1. La2SeSO6Cl2 (space group Pm): HSE06 (remark: doubtful: it includes the strain energy of another functional's geometry) energy of mixing from LaSeO3Cl and LaSO3Cl in the P21/m structure 0.890 meV/atom
2. MnCo (space group Pmma), +0.5% (001) biaxial strain: r2SCAN (remark: without LO-TO splitting) top optical phonon 313 cm⁻¹
3. ZrCoGe (space group P4/nmm): MACE-MPA-0 (machine-learned potential) (remark: without LO-TO splitting) top optical phonon 276 cm⁻¹
4. SrHfO₃ (space group Cmcm), +2% (001) biaxial strain: TPSSh theoretical smallest direct gap 5.028 eV [measured: SrHfO3 (Pnma): band gap = 6.1 eV (film, spectroscopic ellipsometry)]
5. Ga₃AlN₄ (space group P-43m), [001] axis strained uniaxially by -0.8%: r2SCAN energy relative to the unstrained cell 0.407 meV/atom, uniaxial stress, positive in tension -1.339 GPa
6. SrYPt₂ (space group Amm2): PBEsol (remark: without LO-TO splitting) top optical phonon 165 cm⁻¹
7. NbPO₅ (space group P4/nmm), -0.8% (100) biaxial strain: SevenNet-0+D3(BJ) (machine-learned potential) lowest optical phonon at the zone centre (negative if imaginary) -67.27 cm⁻¹
8. L12 TaRh₃, shear strain of +4.5% between the [110] and [001] directions: WC density of states within about 0.2 eV of the Fermi level 0.537 states/eV per atom, mean Fermi velocity 5.242 10⁵ m/s
9. Al₅As₂P₃ (space group R3m): GFN1-xTB (tight binding) volume 21.5 Å³ per atom
10. CaMnSi₂O₆ (space group R-3): G0W0+BSE binding energy of the lowest direct exciton 0.662 eV, refractive index at 589 nm with excitons 1.730 [measured: CaMnSi2O6 (phase not stated): refractive index = 1.738 (at 589 nm, greatest principal value)]
11. CaReF₆ (space group R-3), +2% (11-20) biaxial strain: PET-OMat-S (machine-learned potential) (remark: without LO-TO splitting) top optical phonon 632 cm⁻¹
12. AgF2H (space group P63/mmc): PBEsol bulk modulus 46 GPa